1. TaRh (P4/nmm, tetragonal): PET-OMAD-S (machine-learned potential) (remark: without LO-TO splitting) highest-frequency Γ mode without LO–TO splitting 199 cm⁻¹
2. Sc2CH2 (P-3m1, trigonal), (0001) plane strained biaxially by +1%: hybrid DFT (HSE06) (remark: without LO-TO splitting) highest-frequency Γ mode without LO–TO splitting 1177 cm⁻¹
3. SrMgCu2Si2 (P-3m1, trigonal): PET-OMat-S (machine-learned potential) (remark: without LO-TO splitting) highest-frequency Γ mode without LO–TO splitting 291 cm⁻¹
4. Au6Ag (P4/mmm, tetragonal): SevenNet-l3i5 (machine-learned potential) (remark: without LO-TO splitting) highest-frequency Γ mode without LO–TO splitting 141 cm⁻¹
5. cadmium metastannate (Cmcm, orthorhombic): AM05 (remark: without LO-TO splitting) highest-frequency Γ mode without LO–TO splitting 652 cm⁻¹
6. AgAsSe (P-3m1, trigonal): DFT (PBEsol) (remark: without LO-TO splitting) highest-frequency Γ mode without LO–TO splitting 248 cm⁻¹
7. 2H-silicon, (0001) plane strained biaxially by +1.5%: DFT-LDA (remark: without LO-TO splitting) highest-frequency Γ mode without LO–TO splitting 500 cm⁻¹; vs experimental value: unstrained Si (4-layer polytype, P63/mmc): highest zone-centre phonon 516 cm⁻¹ (powder, Raman at room temperature)
8. Sr6AlFeO2 (Fm-3m, cubic), uniaxial strain ∥ [111]: -0.5%: DFT (r2SCAN) (remark: doubtful: the cell isn't fully relaxed; without LO-TO splitting) highest-frequency Γ mode without LO–TO splitting 236 cm⁻¹
9. PtAl (Pmmn, orthorhombic): HSE12s (remark: without LO-TO splitting) highest-frequency Γ mode without LO–TO splitting 338 cm⁻¹
10. LaTeF (P-6m2, hexagonal): DFT (r2SCAN) (remark: without LO-TO splitting) highest-frequency Γ mode without LO–TO splitting 254 cm⁻¹
11. ordered Zn0.5Cd0.25Hg0.25S0.75Se0.25 (Amm2, orthorhombic), +2.25% biaxial strain parallel to (100), zero out-of-plane strain: Stillinger-Weber (force field) (remark: without LO-TO splitting) highest-frequency Γ mode without LO–TO splitting 415 cm⁻¹
12. Na2TaSBr5 (I4mm): DFT (PBEsol) (remark: without LO-TO splitting) highest-frequency Γ mode without LO–TO splitting 468 cm⁻¹
13. Sc2NiZn (Amm2, orthorhombic), in the Y2NiZn lattice: DFT (PBEsol) (remark: without LO-TO splitting) highest-frequency Γ mode without LO–TO splitting 204 cm⁻¹
14. Ti2NbV2Fe (C2/m), -4.5% biaxial strain in the (100) plane: DFT (r2SCAN) (remark: without LO-TO splitting) highest-frequency Γ mode without LO–TO splitting 409 cm⁻¹
15. wurtzite beryllium sulphide: DFT (PBEsol) (remark: without LO-TO splitting) highest-frequency Γ mode without LO–TO splitting 610 cm⁻¹
16. Mg2Hg4Se5S (Cm, monoclinic), (100) plane strained biaxially by +0.75%: hybrid DFT (HSE06) (remark: without LO-TO splitting) highest-frequency Γ mode without LO–TO splitting 329 cm⁻¹
17. InAl2AsBi2 (P3m1, trigonal), in the InAl2AsSb2 lattice: DFT (r2SCAN) (remark: without LO-TO splitting) highest-frequency Γ mode without LO–TO splitting 327 cm⁻¹
18. InSnCu4 (F-43m), on the lattice of InNbCu4: MACE-MPA-0 (machine-learned potential) (remark: without LO-TO splitting) highest-frequency Γ mode without LO–TO splitting 314 cm⁻¹
19. Hg3S2Se (Imm2, orthorhombic): Stillinger-Weber (force field) (remark: without LO-TO splitting) highest-frequency Γ mode without LO–TO splitting 345 cm⁻¹
20. Cd3Zn3SeTe5 (P3m1): DFT (r2SCAN) (remark: without LO-TO splitting) highest-frequency Γ mode without LO–TO splitting 218 cm⁻¹
21. PdAu4Sn (C2/m), +2.25% biaxial strain in the (010) plane, other dimensions held: DFT (r2SCAN) (remark: without LO-TO splitting) highest-frequency Γ mode without LO–TO splitting 123 cm⁻¹
22. Ta4Rh4Ga2BiSb (I-4): DFT (PBEsol) (remark: without LO-TO splitting) highest-frequency Γ mode without LO–TO splitting 242 cm⁻¹
23. Pt4Pd6LiNi (I4/mmm): MACE-MPA-0 (machine-learned potential) (remark: without LO-TO splitting) highest-frequency Γ mode without LO–TO splitting 425 cm⁻¹
24. ordered Hf0.5Zr1.5CAs (P3m1, trigonal): DFT (PBEsol) (remark: without LO-TO splitting) highest-frequency Γ mode without LO–TO splitting 517 cm⁻¹